formula	symmetry	case	functional	remark	result	experiment
copper aluminum sulfide (CuAl₂S₄)	-	neutral Cu vacancy in a sheet, 28-atom cell	PBE+D3	doubtful	work function 5.34 eV	-
B2 MnV	-	(110) surface plane, 6.1 Å film	WC	doubtful	density of states within about 0.2 eV of the Fermi level 1.234 states/eV per atom	-
copper antimonide (Cu₂Sb)	-	(001)-oriented film, about 12 Å thick, with Ge for the outermost Sb	rev-vdW-DF2	-	density of states within about 0.2 eV of the Fermi level 0.306 states/eV per atom	-
Rb₂Cs₂Cl₃Br	Pmm2	substitutional Te on the Cl site (next to 4 Br, 2 Cl, 4 Cs and 4 Rb), under +0.8% of biaxial strain in the (100) plane ({110} on the underlying tetragonal axes), 8.33% Te	DFT (PBE)	-	net spin moment of the cell 1 μB	-
BiCuSCl₂	Cmcm	(100) surface plane, 6.0 Å film	DFT (PBE)	-	electron affinity 4.51 eV	-
Al4P3Sb	Cm	-	BLYP	-	calculated widest gap near the Fermi level 0.965 eV; calculated gap between filled and empty levels 0.965 eV	-
hafnium titanium sulfide (Hf₂TiS₆)	-	neutral Hf vacancy in a sheet, 36-atom cell	DFT (PBE)	doubtful: the moment doesn't fit the electron count, so bands are partly filled on this k-mesh	net spin moment of the cell 1.523 μB; largest spin moment on one atom 0.285 μB	-
lithium silver telluride (LiAgTe)	F4̄3m	(110) surface plane, 9.2 Å film	DFT (PBEsol)	-	ionization potential 4.36 eV	-
Pb2ZrTiO6	I4mm	-	PBE+U	doubtful: the cell and its end members may not have kept one structure	energy of mixing from PbTiO3 and PbZrO3 in the P4mm structure 0.087 meV/atom	-
BC₃₁	-	two-dimensional structure	HSE06+D3(BJ)	-	largest spin moment on one atom 0.129 μB	-
orthorhombic Sb2Se3	Pnma	neutral Sb vacancy (6-fold site), 40-atom cell, Sb-rich	r2SCAN+D3(BJ)	-	formation energy 2.99 eV	-
RuCoSi2	P21	-	DFT (PBEsol)	-	density of states within about 0.2 eV of the Fermi level 0.598 states/eV per atom; spin polarisation near the Fermi level -12.55 %; largest spin moment on one atom 0.555 μB	-
Ta-W-Mo compound TaW₃Mo	Fmm2	(010) surface plane, 6.7 Å film	r2SCAN meta-GGA	-	work function 4.86 eV	-
corundum-type In2O3	R-3c	(0001) surface, 4.9 Å film	HSE06@PBE	-	calculated smallest direct gap 2.596 eV	bulk In2O3 (bixbyite, Ia-3): band gap 2.9 eV
Al2Cl5F	I4/mmm	-	r2SCAN meta-GGA	doubtful: the cell and its end members may not have kept one structure	energy of mixing from AlF3 and AlCl3 in the Pm-3m structure 72.94 meV/atom	-
strontium niobium carbide (SrNb₃C₆)	R3m	-	DFT (PBE)	-	lattice constant a 11.45 Å; lattice constant c 3.374 Å; density 5.699 g/cm³; mean distance to the nearest neighbour 1.727 Å; mean distance from Nb to its 6 nearest neighbours 2.257 Å	-
Sb₂S₃	C2/m	-	r2SCAN+D3(BJ)	-	volume 25.4 Å³ per atom	Sb2S3 (Pnma): volume 24.37 Å³/atom (diffraction)
stishovite (SiO₂)	-	(100) surface plane, 8.5 Å film	non-SCC DFTB (tight binding)	-	surface energy 0.87 J/m²	SiO2 (amorphous): mean surface energy 0.26 J/m² (296 K, total surface energy (enthalpy), heat of solution)
palladium chromium antimonide (PdCrSb₂)	P3̄m1	(101̄0) surface plane, 10.6 Å film	DFT (PBEsol)	-	work function 4.74 eV	-
Sr-In compound SrIn₂	P6₃/mmc	-	DFT (PBEsol)	-	volume 28.7 Å³ per atom	-
Ag₄OF	P2/m	-	DFT-LDA	-	density of states within about 0.4 eV of the Fermi level 0.272 states/eV per atom	-
CsCNS	Pnma	(100) surface plane, 15.9 Å film	DFT (PBEsol)	-	electron affinity 1.28 eV	-
magnesium cadmium sulfide (MgCdS₂)	P3m1	(112̄0) surface plane, 8.2 Å film	PBE+D3(BJ)	-	electron affinity 3.85 eV	-
TaW2	-	(001) film, about 14 Å thick ({110} on the underlying cubic axes)	rev-vdW-DF2	-	work function 5.01 eV	-